Simulation summary

crystal, symmetry, case, functional, remark, result, experiment
Ta₅MoC₆, No. 12, -, PET-OMat-S (machine-learned potential), without LO-TO splitting, highest zone-center phonon frequency 667 cm⁻¹, -
Pb6O, P-31c, "-3% biaxial strain in the (0001) plane, other dimensions held", PBEsol, doubtful, energy relative to the unstrained cell 19.17 meV/atom, -
Ti2CN, P4/mmm, at 2 GPa, GFN1-xTB (tight binding), -, volume 9.5 Å³ per atom, -
HfTiS₄, No. 164, -, LDA, -, calculated band gap 0.00 eV, -
Pb₂FeNbO₆, No. 123, -, LDA (VWN), -, net magnetic moment 0.37 μB per atom, -
CaCl₂, No. 166, -, PBE+D3(BJ), without LO-TO splitting, highest zone-center phonon frequency 230 cm⁻¹, -
1T-FeCl₂, -, relaxed from the octahedral 1T phase, LDA (VWN), -, density of states within about 0.2 eV of the Fermi level 0.831 states/eV per atom; mean Fermi velocity 1.378 10⁵ m/s; spin polarisation near the Fermi level -100 %; largest spin moment on one atom 3.492 μB, "FeCl2 (R-3m): ordered moment = 4.2 μB (for Fe, 4.2 K)"
MgZnO₂, No. 156, "P3m1 ordering, 25% unlike pairs", PBE, -, lattice constant a 3.299 Å; lattice constant c 10.41 Å; density 4.119 g/cm³; mean distance to the nearest neighbour 1.996 Å, -
Ba3SrZr2O8, Amm2, +3% uniaxial strain along [001], r2SCAN, -, longest distance from Ba to its first shell of neighbours 2.939 Å; mean transverse strain -0.662 %, -
WS₂, No. 194, ε_biax = +3.6% in the (0001) plane, MS2, -, hole mass (harmonic mean over directions) 0.523 m_e, "WS2 (single layer, P63/mmc): hole mass = 0.39 m_e (monolayer, film, 300 K, parabolic fit of ARPES bands)"
zircon-type ScPO₄, -, +1.5% [110] uniaxial strain, r2SCAN, doubtful, hole mass (harmonic mean over directions) 2.527 m_e, -
wurtzite InP, P63mc, -, CHGNet 0.3.0 (machine-learned potential), -, bulk modulus 40 GPa, InP (F-43m): bulk modulus = 71 GPa (from measured elastic constants)
Ge4SnC3, P3m1, -, PBEsol, -, density of states within about 0.2 eV of the Fermi level 0.224 states/eV per atom, -
Ca₂MgZn₃O₆, No. 146, ε_biax = -3% in the (0001) plane, PBE, -, volume 13.5 Å³ per atom, -
SnSi₂O₆, No. 21, -, HSE06, -, calculated smallest direct gap 5.005 eV, -
Ag₃Cu₃Sn₂, No. 6, "ε = +3% along [100], all other strain components zero", PET-OMAD-S (machine-learned potential), -, "energy relative to the unstrained cell 5.218 meV/atom; uniaxial stress, positive in tension 3.337 GPa", -
CuPt-type InGaP₂, -, ε_biax = -2% in the (0001) plane, GLLB-SC, -, calculated smallest direct gap 1.358 eV, "unstrained Ga0.5In0.5P (CuPt-ordered, R3m): band gap = 1.85 eV (298 K, ordered alloy, smallest gap observed)"
HfZr₃O₈, No. 111, -, PBEsol, -, formation energy -3.57 eV per atom, -
CdZnO₂, No. 123, -, rev-vdW-DF2, -, density of states within about 0.2 eV of the Fermi level 0.085 states/eV per atom, -
CsCl-type AlRu, -, -, WC, -, volume 13.3 Å³ per atom, volume = 13.39 Å³/atom (diffraction)
SnS, -, "sheet, +1.6% uniaxial strain along a shortest lattice vector", LDA, "doubtful: the k-points may have missed a band edge, or a crossing of bands", ionization potential 4.84 eV, -
SiO₂, No. 40, ε_biax = +1% in the (100) plane, PBEsol, -, mean electron effective mass 0.56 electron masses, "SiO2 (amorphous): electron mass = 0.5 m_e (film, tunnelling effective mass, thermally grown thin oxide, Fowler-Nordheim tunnelling)"
rock-salt LuSe, Fm-3m, -, PBE+D3, -, calculated band gap 0.00 eV, -
InLiSe, P4/mmm, -, PBE, -, formation energy -0.51 eV per atom, -
HfNi₂Si₂, No. 139, ε_biax = +3% in the (100) plane, PET-MAD-S 1.6 (machine-learned potential), -, volume 13.6 Å³ per atom, -
LiNi₆Al₆, No. 191, -, PBE, -, volume 13.1 Å³ per atom, -
Pb₃SiGe₄, No. 156, +1.5% [11̄00] uniaxial strain, PBE+rVV10L, -, density of states within about 0.2 eV of the Fermi level 0.152 states/eV per atom, -
Cd₃ZnS₄, No. 215, -, Stillinger-Weber (force field), -, volume 23.5 Å³ per atom, -
NaLi₃C₂O₆, No. 12, under an applied pressure of 8 GPa, SevenNet-l3i5 (machine-learned potential), -, volume 8.8 Å³ per atom, -
aktashite (Cu₆Hg₃As₄S₁₂), -, -3% [0001] uniaxial strain, HSEsol, -, calculated smallest direct gap 1.281 eV, -
HfZrO₄, No. 7, -, PBEsol, -, volume 11.1 Å³ per atom, -
ScAlN₂, No. 123, ε_biax = -1.2% in the (100) plane, SevenNet-l3i5 (machine-learned potential), -, volume 10.0 Å³ per atom, -